First-principles data

PBEsol run on Hg2SSe (Pmm2), on the lattice of Pb2SSe (remark: doubtful) finished: DOS near EF (about ±0.2 eV) = 0.178 states/eV per atom
PBEsol run on CsCl-type RuAl finished: DOS near EF (about ±0.2 eV) = 0.773 states/eV per atom, mean Fermi speed = 5.687 10⁵ m/s, isotropic shear modulus μ (Hill approximation) = 116.9 GPa, E_Hill = 298.0 GPa, second-order elastic constant C11 = 342.1 GPa, second-order elastic constant C12 = 159.8 GPa; vs observed: shear modulus 106 GPa (polycrystal, experimental column of Table 8), Young's modulus 267 GPa
PBE run on rhombohedral Sb (R-3m), -0.5% uniaxial strain along [11-20] (remark: doubtful) finished: DOS near EF (about ±0.2 eV) = 0.063 states/eV per atom
LDA (VWN) run on In2PSb (R3m) (remark: doubtful) finished: DOS near EF (about ±0.2 eV) = 0.072 states/eV per atom
PBEsol run on InBAs2 (R3m) finished: DOS near EF (about ±0.2 eV) = 0.135 states/eV per atom
PBEsol run on Ti2AgCu intermetallic (P4mm), under +2.25% shear between [001] and [100] finished: DOS near EF (about ±0.2 eV) = 0.583 states/eV per atom, mean Fermi speed = 3.704 10⁵ m/s, strain energy per atom = 2.283 meV/atom, shearing stress (τ) = 2.102 GPa
PBE run on nickel phosphide (Ni2P) (P-62m), -2.4% [0001] uniaxial strain finished: DOS near EF (about ±0.2 eV) = 0.626 states/eV per atom, uniaxial stress (tension positive) = -2.883 GPa
optB88-vdW run on 1T-TaSe2 (P-3m1) finished: DOS near EF (about ±0.2 eV) = 0.567 states/eV per atom, mean Fermi speed = 4.760 10⁵ m/s
WC run on austenitic Ni2MnGa finished: DOS near EF (about ±0.2 eV) = 0.677 states/eV per atom, mean Fermi speed = 4.137 10⁵ m/s, DOS spin polarization near EF = -31.02 %, largest atomic spin magnetic moment = 3.197 Bohr magnetons; vs observed: ordered moment 3.84 μB (L2_1 austenite, for Mn, neutron diffraction)
r2SCAN run on iron sulfide (FeS), 2D slab, in-plane uniaxial ε = +0.75%, ⊥ shortest lattice translation finished: DOS near EF (about ±0.2 eV) = 0.448 states/eV per atom
r2SCAN run on tantalum titanium silicide (TaTi3Si4) (Pmmm), +3% (001) biaxial strain finished: DOS near EF (about ±0.2 eV) = 0.567 states/eV per atom, strain energy per atom = 11.83 meV/atom, half-trace of the in-plane stress tensor (compression negative) = 4.209 GPa
PBE run on Pt2AuAg intermetallic (Pmm2) finished: DOS near EF (about ±0.2 eV) = 0.462 states/eV per atom, mean Fermi speed = 7.016 10⁵ m/s